Calculated properties

| crystal | space group | case | functional | remark | result | observed |
|---|---|---|---|---|---|---|
| fcc Rh | - | - | LDA (VWN) | - | average DOS within approximately ±0.2 eV of the Fermi level 1.269 states/eV per atom; average band velocity magnitude at E_F 6.221 10⁵ m/s; unscreened plasma energy averaged over polarisation directions 10.24 eV; direction-averaged ρλ 3.212 10⁻¹⁶ Ω m² | plasma energy = 5.19 eV (from infrared Drude fit, optical); Rh (Fm-3m): product of resistivity and mean free path = 4.5 10⁻¹⁶ Ω m² (film, by Fuchs' model, Fuchs-Sondheimer fit of resistivity against thickness) |
| Y2CuO4 | I4/mmm | on the lattice of Y2AuO4 | PBEsol | doubtful | average DOS within approximately ±0.2 eV of the Fermi level 0.173 states/eV per atom | - |
| nickel boride NiB | Cmcm, No. 63 | - | rSCAN | - | average DOS within approximately ±0.2 eV of the Fermi level 0.262 states/eV per atom; average band velocity magnitude at E_F 5.224 10⁵ m/s | - |
| manganese cobalt gallium germanide Mn3Co3GaGe | P4mm, No. 99 | +2% [001] uniaxial strain, lateral dimensions fixed | PBEsol | - | average DOS within approximately ±0.2 eV of the Fermi level 0.914 states/eV per atom; spin polarization P close to the Fermi level 3.12 %; max. atomic spin moment m_s 2.277 μ_B; uniaxial stress (tension positive) 3.766 GPa | - |
| SnPtS2Te2 | P2/m, No. 10 | -1.5% isotropic strain within the (001) plane | PBEsol | - | average DOS within approximately ±0.2 eV of the Fermi level 0.267 states/eV per atom; strain energy 2.871 meV/atom; average in-plane stress (tensile positive) -1.134 GPa | - |
| intermetallic MnFePt | P3m1, No. 156 | - | r²SCAN | not the ground state | average DOS within approximately ±0.2 eV of the Fermi level 0.581 states/eV per atom; average band velocity magnitude at E_F 4.667 10⁵ m/s; spin polarization P close to the Fermi level -42.14 %; max. atomic spin moment m_s 3.492 μ_B | - |
| SbNbTe4 | P-6m2, No. 187 | - | PBE+D3(BJ) | - | average DOS within approximately ±0.2 eV of the Fermi level 0.752 states/eV per atom | - |
| CdHgSe2 | P4/mmm | started as Amm2 | PBE+D3(BJ) | - | average DOS within approximately ±0.2 eV of the Fermi level 0.346 states/eV per atom; average band velocity magnitude at E_F 5.708 10⁵ m/s; energy relative to the P4/mmm phase 0.00 meV/atom | - |